Na3Cr2P3S12 (P21/c): theory against experiment

Volume. Calculations give 24.02 Å³/atom with r²SCAN. Measurements give 23.59 Å³/atom (diffraction).